First-principles data

BeAl2SiP4 (Pc)
functional: HSE
computed bandgap: 2.1 eV

Li3Mg5SnBi3 (R3m)
functional: HSE
computed bandgap: 0.9 eV

ordered Ga0.5Al0.5GeTe (P21/m)
functional: DD-RSH-CAM with spin-orbit coupling
computed bandgap: 1.3 eV

KLiV2O6 (C2/c)
functional: r²SCAN
computed bandgap: 3.5 eV

NaAuBr4 (P-42c)
functional: HSE
computed bandgap: 2.2 eV

KCd4Pb (Cmcm)
functional: r²SCAN
computed bandgap: 0.0 eV

Rb3Au2Br (I4/mmm)
functional: HSE
computed bandgap: 3.1 eV

Ni5O8 (C2/m)
functional: r²SCAN
computed bandgap: 0.8 eV

Be2AlCl2F5 (C2/m)
functional: HSE
computed bandgap: 7.9 eV

Ba2ZrSnO6 (P-3m1)
functional: HSEsol
computed bandgap: 5.8 eV
measured: BaZr0.5Sn0.5O3 (alloy, Pm-3m): band gap 4.2 eV (UV-vis diffuse reflectance at room temperature)

Ba4Fe2S4I5 (I4/m)
functional: HSE
computed bandgap: 2.4 eV

Li3N (R-3m)
functional: r²SCAN
computed bandgap: 2.2 eV
measured: Li3N (P6/mmm): band gap 2.2 eV (300 K)